O6Ta2Zr (space group P21/c) by HSE → formation energy -2.97 eV per atom
CuFeO5Rh2 (space group P63/mmc) by r²SCAN+U → magnetisation with spins free to turn 0.00 T, net moment per magnetic atom with spins free to turn 0.00 μB
ordered Rb0.75Li0.25Ge0.5Si0.5 (space group Pnma) by r²SCAN → magnetic moment 0.00 μB per atom
CrMoN5Sc2 (space group P21/c) by r²SCAN → formation energy -1.23 eV per atom
CoZn (space group P-6m2) by r²SCAN → largest atomic moment 1.90 μB, magnetisation 0.86 T, size of the spin polarisation at Fermi level 56 %, lead of parallel spins over the best other order 12.7 meV per magnetic atom
Ba6Lu4O16 (space group P-1) by r²SCAN → formation energy -2.82 eV per atom
magnesium scandium sulfide (space group C2/m) by HSE → computed least direct gap 2.73 eV; vs observed: MgSc2S4 (Fd-3m): band gap = 3.0 eV (powder, 300 K, optical)
FeO3V (space group R32) by HSE → volume 10.1 Å³ per atom
Ba3Nb2O8 (space group C2/c) by HSE → computed band gap 6.17 eV
LaSbTe3 (space group P2/m) by r²SCAN+rVV10 → density 6.68 g/cm³, energy above competing phases 30 meV/atom, cohesive energy 3.91 eV/atom, states at Fermi level 0.17 per eV per atom
CoMgTe3 (space group C2/m) by r²SCAN+rVV10 → magnetic moment 0.00 μB per atom
GaO4Ru (space group P21212) by r²SCAN → magnetic moment 0.00 μB per atom